Calculated properties

[DFT-LDA] TlCuSe [P63/mmc]: volume = 21.9 Å³ per atom
[r2SCAN meta-GGA] Mn6Zr2B [Fm-3m, cubic], spins up-up-down: largest spin moment on one atom = 2.841 μB
[mBJ] IrAsTe [Pca21, orthorhombic], -0.75% uniaxial strain along [010]: hole mass (harmonic mean over directions) = 0.353 m_e
[PET-MAD-S 1.6 (machine-learned potential)] ordered Sn0.5Si0.5C7 [R3m, rhombohedral]: lowest optical phonon at the zone centre (negative if imaginary) = 37.00 cm⁻¹
[DFT (PBEsol)] InPd2Hf [P4/mmm, tetragonal]: bulk modulus = 133 GPa
[N12] GaNa2H5 [P4/mmm, tetragonal]: energy of formation = 0.13 eV per atom
[HSE06 hybrid DFT] HfSn2Te6, sheet (remark: doubtful: this k-mesh is coarse for a metal): work function = 5.38 eV
[DFT (PBEsol)] Hf2VS2Se4 [P-3m1], -1.6% uniaxial strain along [0001]: density of states within about 0.2 eV of the Fermi level = 0.247 states/eV per atom, spin polarisation near the Fermi level = 74.51 %, largest spin moment on one atom = 1.526 μB
[GW (G0W0 from r2SCAN)] BeCd4STe4 [R3m, rhombohedral]: computed band gap = 1.39 eV
[r2SCAN meta-GGA] monoclinic Sn5Cu6: density of states within about 0.4 eV of the Fermi level = 0.314 states/eV per atom
[PET-MAD-S 1.6 (machine-learned potential)] GaLaTeSe [Pm, monoclinic]: volume = 28.0 Å³ per atom
[rVV10] C6H2F4 [P21/c, monoclinic], at 2 GPa: volume = 9.8 Å³ per atom [lab value: C6H2F4 (P21/c) at ambient pressure: volume 11.81 Å³/atom (173 K, diffraction)]
[r2SCAN meta-GGA] TaLuO4 [Cmc21, orthorhombic]: hole mass (harmonic mean over directions) = 1.836 m_e
[r2SCAN meta-GGA] RuCoCaGe2 [I-4m2, tetragonal], +2.4% uniaxial strain along [001]: lattice constant a = 4.068 Å, lattice constant c = 10.45 Å, density = 6.630 g/cm³, mean distance to the nearest neighbour = 2.541 Å, shortest distance from Ca to its first shell of neighbours = 3.191 Å, longest distance from Ca to its first shell of neighbours = 3.312 Å
[PET-OMat-S (machine-learned potential)] In3Co2 [P-3m1, trigonal]: volume = 17.9 Å³ per atom
[PET-OMAD-S (machine-learned potential)] Mg2Cd2SSe3 [P3m1, trigonal]: lowest optical phonon at the zone centre (negative if imaginary) = 29.86 cm⁻¹
[r2SCAN meta-GGA] Zr6TiLu [P-6m2, hexagonal]: density of states within about 0.2 eV of the Fermi level = 0.702 states/eV per atom
[vdW-DF-cx] Ni3HfSi4 [Pm, monoclinic] (remark: doubtful: it includes the strain energy of another functional's geometry): energy of formation = -0.46 eV per atom
[r2SCAN+D3(BJ)] C12H10N2Te2 [P1] (remark: doubtful: the cell isn't fully relaxed): volume = 11.7 Å³ per atom
[r2SCAN meta-GGA] La5P4S [Immm]: bulk modulus = 78 GPa
[rev-vdW-DF2] SrMnCl4 [P2/m], on the lattice of CaMnCl4: computed band gap = 1.78 eV
[optB88-vdW] SnHgN2 [I-42d, tetragonal]: volume = 16.7 Å³ per atom
[r2SCAN meta-GGA] Ir2Si3 [P-4c2, tetragonal]: density = 10.78 g/cm³, mean distance to the nearest neighbour = 2.393 Å, lattice constant a = 5.768 Å, lattice constant c = 8.680 Å, mean distance from the Ir site to its first shell of neighbours = 2.502 Å
[r2SCAN meta-GGA] Cd3S2Te [Cm, monoclinic], +4.5% biaxial strain in the (001) plane: volume = 29.9 Å³ per atom